Computed values

According to GGA-PBE, Ta2VO3 in P4/mmm has a calculated band gap of 0.00 eV.
At the r²SCAN level, tetragonal LiBiMo2O8 in I-4m2 shows a calculated band gap of 3.77 eV.
At the r²SCAN level, Mn3Ge2As in Cmcm shows a density of 6.45 g/cm³, a cohesive energy of 3.63 eV/atom and a states at Fermi level of 0.321 per eV per atom.
At the HSE06 level, Mg3Br4Cl2 in C2/m shows a calculated least direct gap of 5.96 eV.
Experimentally, Sc3RhC4 (C2/m) has a volume of 11.55 Å³/atom (diffraction). According to r²SCAN, Sc3RhC4 in C2/m has a volume of 11.6 Å³ per atom.
According to r2SCAN+rVV10, tetragonal Sr3Pd4Pt2Zn6 in I4/mmm has a density of 8.51 g/cm³, an energy above competing phases of 22 meV/atom, a cohesive energy of 3.70 eV/atom and a states at Fermi level of 0.30 per eV per atom.
At the r2SCAN+rVV10 level, orthorhombic MnF4 in Cmce shows a largest altermagnetic splitting of 0.05 eV, a mean altermagnetic splitting of 0.013 eV and a lead of the best altermagnetic order over the best other of -0.1 meV per magnetic atom.
At the vdW-DF3-opt2 level, rhombohedral RbKO in R-3m shows a volume of 25.6 Å³ per atom.